First-principles data

titanium(IV) selenide in P6_3mc, at 2 GPa by r2SCAN+D3(BJ) → lattice constant a 3.504 Å, lattice constant c 11.90 Å, density 5.401 g/cm³, mean distance to the nearest neighbour 2.532 Å, shortest distance from Se to its first shell of neighbours 2.530 Å, longest distance from Se to its first shell of neighbours 2.538 Å [experiment: TiSe2 (hexagonal, P-3m1) at ambient pressure: density 5.26 g/cm³]
Ta2CrPd9 in P4/mmm by r2SCAN meta-GGA → lattice constant a 3.935 Å, lattice constant c 11.79 Å, density 12.47 g/cm³, mean distance to the nearest neighbour 2.715 Å
CaTiIrAl in P4/nmm, -0.5% biaxial strain in the (110) plane by r2SCAN meta-GGA → lattice constant a 4.626 Å, lattice constant c 6.441 Å, density 7.402 g/cm³, mean distance to the nearest neighbour 2.746 Å, shortest distance from Ti to its first shell of neighbours 2.716 Å, longest distance from Ti to its first shell of neighbours 2.862 Å
D019 Fe3Ge, +1.2% uniaxial strain along [0001] by GGA-PBEsol → lattice constant a 5.062 Å, lattice constant c 4.211 Å, density 8.536 g/cm³, mean distance to the nearest neighbour 2.486 Å, shortest distance from Ge to its first shell of neighbours 2.531 Å, longest distance from Ge to its first shell of neighbours 2.583 Å [experiment: unstrained Fe3Ge (P63/mmc): a = 5.175, c = 4.226 Å]
C26H12S8 in P-1, at 1 GPa by rVV10 → lattice constant a 5.890 Å, lattice constant b 13.13 Å, lattice constant c 15.00 Å, density 1.770 g/cm³, mean distance to the nearest neighbour 1.293 Å, shortest distance from S to its first shell of neighbours 1.718 Å [experiment: C26H12S8 (P-1): a = 6.033, b = 13.627, c = 15.26 Å (single crystal, 113 K, single-crystal X-ray diffraction, on the paper's own axes)]
pyrite-type cobalt phosphosulphide by r2SCAN meta-GGA → lattice constant a 5.401 Å, density 5.142 g/cm³, mean distance to the nearest neighbour 2.178 Å [experiment: CoPS (pyrite-type derivative): density 5.08 g/cm³ (298 K, tetragonal, X-ray density)]
DyCo3B2 in P6/mmm by GGA-PBEsol → lattice constant a 4.930 Å, lattice constant c 2.968 Å, density 9.596 g/cm³, mean distance to the nearest neighbour 2.188 Å [experiment: a = 5.029, c = 3.02 Å (X-ray diffraction)]
CuAlOSe in P4/nmm, at 1 GPa by r2SCAN+rVV10 → lattice constant a 3.503 Å, lattice constant c 8.677 Å, density 5.785 g/cm³, mean distance to the nearest neighbour 2.203 Å, shortest distance from Al to its first shell of neighbours 1.926 Å, longest distance from Al to its first shell of neighbours 1.926 Å
C4F6 in R-3m, at 3 GPa by HSE06+D3 → lattice constant a 7.214 Å, lattice constant c 7.684 Å, density 2.331 g/cm³, mean distance to the nearest neighbour 1.309 Å, shortest distance from F to its first shell of neighbours 1.340 Å, longest distance from F to its first shell of neighbours 1.340 Å
InGa2Al2P5 in I-4m2, -4.5% biaxial strain in the (001) plane by GGA-PBEsol → lattice constant a 3.738 Å, lattice constant c 28.93 Å, density 3.806 g/cm³, mean distance to the nearest neighbour 2.346 Å, shortest distance from Al to its first shell of neighbours 2.341 Å, longest distance from Al to its first shell of neighbours 2.343 Å
CaCuFeGe2 in I-4m2, -2.4% biaxial strain in the (001) plane by GGA-PBEsol (remark: not the ground state) → lattice constant a 3.958 Å, lattice constant c 10.50 Å, density 6.153 g/cm³, mean distance to the nearest neighbour 2.525 Å, shortest distance from Ca to its first shell of neighbours 3.083 Å, longest distance from Ca to its first shell of neighbours 3.287 Å
L12 Pt3Sn in Pm-3m by r2SCAN meta-GGA → lattice constant a 4.030 Å, density 17.86 g/cm³, mean distance to the nearest neighbour 2.850 Å [experiment: a = 3.998 Å (Cu3Au type (L1_2), from Sn-rich two-phase alloys, X-ray diffraction)]